Simulation summary

BEEF-vdW gives GaSiP (space group Cm) a mean atomic volume of 20.8 Å³ per atom. Measurements on PdCu (Pm-3m) find a volume of 13.34 Å³/atom (diffraction). PET-OMAD-S (machine-learned potential) predicts that B2 PdCu has a mean atomic volume of 13.0 Å³ per atom.